Computed values

| Compound | Symmetry | experiment | Functional | Result |
|---|---|---|---|---|
| Zn10Pt3O16 | Pmmm | - | HSE06 hybrid DFT | magnetization M 0.0 μB/atom |
| YAg3Sc2S6 | P31m | - | HSE06 hybrid DFT | calculated Eg^dir 3.04 eV; calculated E_gap with SO coupling 2.65 eV |
| Mn2C | P-31m | - | r2SCAN meta-GGA | crystal density 6.50 g/cc; energy relative to the most stable decomposition products 37 meV atom⁻¹; E_coh per atom 4.73 eV per atom; DOS(EF) 0.58 per eV per atom |
| Sr2CdS3 | P2/m | - | G0W0 with spin-orbit coupling | calculated band gap Eg 3.7 eV |
| Cd3BeO4 | Pmn21 | - | HSE06 hybrid DFT | calculated Eg^dir 1.85 eV; crystal density 6.47 g/cc; energy relative to the most stable decomposition products 75 meV atom⁻¹ |
| MnCo3Al2 | P4/mmm | - | r2SCAN meta-GGA | average volume per atom 12 A^3/atom |
| β-AgI | P63mc | band gap = 2.8 eV | r2SCAN+rVV10 | calculated Eg^dir 1.79 eV |
| PtSe4 | P21/c | - | rev-vdW-DF2 | crystal density 7.58 g/cc; energy relative to the most stable decomposition products 63 meV atom⁻¹; DOS(EF) 0.22 per eV per atom |